PBEsol run on NiPd₃FeMn₃ (Imm2, #44), +1.5% uniaxial strain along [100] (remark: not the ground state) finished: lattice constant a = 3.984 Å, lattice constant b = 3.935 Å, lattice constant c = 13.81 Å, density = 9.186 g/cm³, mean distance to the nearest neighbour = 2.593 Å, shortest distance from Mn to its first shell of neighbours = 2.579 Å
PBEsol run on LiO₃Cl (Pnma, #62) (remark: doubtful) finished: lattice constant a = 8.020 Å, lattice constant b = 5.847 Å, lattice constant c = 5.083 Å, mean distance from the Li site to its 9 nearest neighbours = 2.471 Å
PBEsol run on SnFe₃ (P6₃/mmc, #194), spins alternating (0001) planes finished: lattice constant a = 5.262 Å, density = 9.063 g/cm³, mean distance to the nearest neighbour = 2.483 Å [experiment: SnFe3 (P63/mmc): a = 5.463, c = 4.355 Å (powder X-ray diffraction)]
r2SCAN run on Mg2CdCaSe4 (Cm), +3% biaxial strain in the (001) plane finished: lattice constant a = 16.50 Å, lattice constant b = 4.484 Å, lattice constant c = 7.350 Å, density = 3.625 g/cm³, mean distance to the nearest neighbour = 2.626 Å, shortest distance from Mg to its first shell of neighbours = 2.574 Å
rev-vdW-DF2 run on SnMgO₃ (R3m, #160), -2% biaxial strain in the (0001) plane finished: lattice constant a = 3.202 Å, lattice constant c = 23.14 Å, density = 4.631 g/cm³, mean distance to the nearest neighbour = 2.006 Å, shortest distance from O to its first shell of neighbours = 1.849 Å, longest distance from O to its first shell of neighbours = 2.115 Å
PBEsol run on ordered Sc₀.₆Ga₀.₄N (C2/m, #12), -2.25% biaxial strain in the (001) plane finished: lattice constant a = 9.472 Å, lattice constant b = 4.338 Å, lattice constant c = 6.764 Å, density = 5.556 g/cm³, mean distance to the nearest neighbour = 2.077 Å, shortest distance from Ga to its first shell of neighbours = 2.027 Å
rev-vdW-DF2 run on Ge₂BiSbTe₅ (R3m, #160) finished: lattice constant a = 4.260 Å, lattice constant c = 53.77 Å, density = 6.566 g/cm³, mean distance to the nearest neighbour = 2.967 Å
PBEsol run on Al₆GaN₇ (R3m, #160) finished: lattice constant a = 3.108 Å, lattice constant c = 53.28 Å, density = 3.685 g/cm³, mean distance to the nearest neighbour = 1.897 Å, shortest distance from N to its first shell of neighbours = 1.886 Å, longest distance from N to its first shell of neighbours = 1.954 Å
PBEsol run on Hf₂Sr₂O₅Te (I422, #97), at 2 GPa finished: lattice constant a = 5.800 Å, lattice constant c = 9.661 Å, density = 7.560 g/cm³, mean distance to the nearest neighbour = 2.326 Å
PBEsol run on NiB (P6₃/mmc, #194), +1% biaxial strain in the (0001) plane finished: lattice constant a = 3.376 Å, lattice constant c = 3.405 Å, density = 6.866 g/cm³, mean distance to the nearest neighbour = 1.915 Å, shortest distance from Ni to its first shell of neighbours = 2.127 Å, longest distance from Ni to its first shell of neighbours = 2.127 Å [experiment: unstrained NiB (CrB type, Cmcm): density 7.13 g/cm³]
LDA run on V₂CO (R3̄m, #166) finished: lattice constant a = 2.903 Å, lattice constant c = 14.45 Å, density = 6.137 g/cm³, mean distance to the nearest neighbour = 2.018 Å
PBE+U run on MnCa₂B₂O₆ (P2₁/c, #14) finished: lattice constant a = 5.865 Å, lattice constant b = 8.497 Å, lattice constant c = 6.087 Å, β of the conventional cell = 117.9 °
PBE run on TiTaO₄ (Cmmm, #65), +1.5% biaxial strain in the (100) plane finished: lattice constant a = 6.641 Å, lattice constant b = 6.916 Å, lattice constant c = 3.068 Å, density = 6.902 g/cm³, mean distance to the nearest neighbour = 2.023 Å, shortest distance from Ta to its first shell of neighbours = 2.011 Å
PBEsol run on HfGeO4 (Cmmm), -2.4% biaxial strain in the (010) plane finished: lattice constant a = 6.343 Å, lattice constant b = 6.660 Å, lattice constant c = 2.970 Å, density = 8.340 g/cm³, mean distance to the nearest neighbour = 1.894 Å, shortest distance from Ge to its first shell of neighbours = 1.832 Å
r2SCAN run on NiRuSi₂ (P2₁, #4), +1% uniaxial strain along [010] finished: lattice constant a = 4.547 Å, lattice constant b = 4.659 Å, lattice constant c = 4.553 Å, density = 7.436 g/cm³, mean distance to the nearest neighbour = 2.362 Å, shortest distance from Ni to its first shell of neighbours = 2.344 Å
PBEsol run on ZrAl₂BaO₆ (P2₁/m, #11) finished: lattice constant a = 5.309 Å, lattice constant b = 9.688 Å, lattice constant c = 5.391 Å, density = 4.534 g/cm³, mean distance to the nearest neighbour = 1.871 Å, β of the conventional cell = 90.40 °
r²SCAN+rVV10 run on In₂B₃N₃As₂ (R3m, #160), at 6 GPa finished: lattice constant a = 2.964 Å, lattice constant c = 47.78 Å, density = 6.221 g/cm³, mean distance to the nearest neighbour = 1.804 Å, shortest distance from B to its first shell of neighbours = 1.496 Å, longest distance from B to its first shell of neighbours = 1.788 Å
PBEsol run on NiCoO₂ (R3̄m, #166) finished: lattice constant a = 2.846 Å, lattice constant c = 15.05 Å, density = 7.063 g/cm³, mean distance to the nearest neighbour = 2.059 Å, shortest distance from Ni to its first shell of neighbours = 2.051 Å, longest distance from Ni to its first shell of neighbours = 2.051 Å
PBE run on In2AsSb (C222), -1% uniaxial strain along [100] finished: lattice constant a = 3.152 Å, lattice constant b = 8.078 Å, lattice constant c = 8.094 Å, density = 6.869 g/cm³, mean distance to the nearest neighbour = 2.923 Å, shortest distance from In to its first shell of neighbours = 2.879 Å
rev-vdW-DF2 run on ScGe₂SbTe₅ (P3m1, #156), +1% biaxial strain in the (0001) plane finished: lattice constant a = 4.256 Å, lattice constant c = 16.93 Å, density = 5.940 g/cm³, mean distance to the nearest neighbour = 2.942 Å, shortest distance from Sc to its first shell of neighbours = 2.896 Å, longest distance from Sc to its first shell of neighbours = 3.026 Å
PBEsol run on WCrO6 (P4/mmm) finished: lattice constant a = 3.727 Å, lattice constant c = 7.371 Å, density = 5.383 g/cm³, mean distance to the nearest neighbour = 1.834 Å
PBEsol run on Sr2GaTaO6 (I4/m), -2% uniaxial strain along [001] finished: lattice constant a = 5.588 Å, lattice constant c = 7.777 Å, density = 7.138 g/cm³, mean distance to the nearest neighbour = 2.089 Å, shortest distance from O to its first shell of neighbours = 1.928 Å, longest distance from O to its first shell of neighbours = 1.996 Å [experiment: unstrained Sr2GaTaO6 (I4/m): a = 5.575, c = 7.895 Å (295 K, neutron powder diffraction)]
PBE run on ZnCa₂Ge₃H₂ (Pm, #6), -0.8% biaxial strain in the (100) plane finished: lattice constant a = 4.800 Å, lattice constant b = 4.129 Å, lattice constant c = 7.138 Å, density = 4.290 g/cm³, mean distance to the nearest neighbour = 2.068 Å, shortest distance from Zn to its first shell of neighbours = 1.745 Å
r²SCAN+D3(BJ) run on HfPtS2Se2 (P3m1), -1% uniaxial strain along [1-100] finished: lattice constant a = 3.622 Å, lattice constant c = 23.30 Å, density = 7.427 g/cm³, mean distance to the nearest neighbour = 2.499 Å, shortest distance from S to its first shell of neighbours = 2.414 Å, longest distance from S to its first shell of neighbours = 2.532 Å
PBE run on GaN, -3% biaxial strain in the (11-20) plane finished: lattice constant a = 3.163 Å, lattice constant c = 5.084 Å, density = 6.159 g/cm³, mean distance to the nearest neighbour = 1.937 Å, shortest distance from Ga to its first shell of neighbours = 1.937 Å, longest distance from Ga to its first shell of neighbours = 1.951 Å [experiment: unstrained GaN (P63mc): density 6.1 g/cm³ (298 K); unstrained GaN (hexagonal, P63mc): a = 3.189, c = 5.185 Å]
PBE run on AlNiZr (P6̄2m, #189) finished: lattice constant a = 6.874 Å, lattice constant c = 3.537 Å, density = 6.089 g/cm³, mean distance to the nearest neighbour = 2.587 Å [experiment: a = 6.915 Å (X-ray diffraction)]
r2SCAN run on MoW₂S₉ (Cmmm, #65), at 2 GPa finished: lattice constant a = 8.986 Å, lattice constant b = 15.55 Å, lattice constant c = 4.624 Å, density = 3.865 g/cm³, mean distance to the nearest neighbour = 2.317 Å, shortest distance from Mo to its first shell of neighbours = 2.312 Å
PBEsol run on FeCo2Ni4Au (Pmm2) finished: lattice constant a = 3.579 Å, lattice constant b = 3.600 Å, lattice constant c = 7.028 Å, density = 11.10 g/cm³, mean distance to the nearest neighbour = 2.465 Å, shortest distance from Ni to its first shell of neighbours = 2.432 Å
PBE run on Zr2SnPtS8, sheet finished: lattice constant a = 7.287 Å, lattice constant b = 12.56 Å, mean distance to the nearest neighbour = 2.481 Å, height between the outermost atoms = 2.992 Å
rev-vdW-DF2 run on WMoS2Te2 (P-6m2) finished: lattice constant a = 3.344 Å, lattice constant c = 13.20 Å, density = 7.781 g/cm³, mean distance to the nearest neighbour = 2.583 Å, shortest distance from S to its first shell of neighbours = 2.453 Å, longest distance from S to its first shell of neighbours = 2.453 Å
PBEsol run on La₂S₂Te (I4/mmm, #139), at 6 GPa finished: lattice constant a = 4.378 Å, lattice constant c = 13.44 Å, density = 6.052 g/cm³, mean distance to the nearest neighbour = 2.872 Å, shortest distance from S to its first shell of neighbours = 2.696 Å, longest distance from S to its first shell of neighbours = 2.696 Å
PBE run on WMoRu6 (P-6m2) finished: lattice constant a = 5.499 Å, lattice constant c = 4.361 Å, density = 12.89 g/cm³, mean distance to the nearest neighbour = 2.697 Å, shortest distance from Mo to its first shell of neighbours = 2.696 Å, longest distance from Mo to its first shell of neighbours = 2.750 Å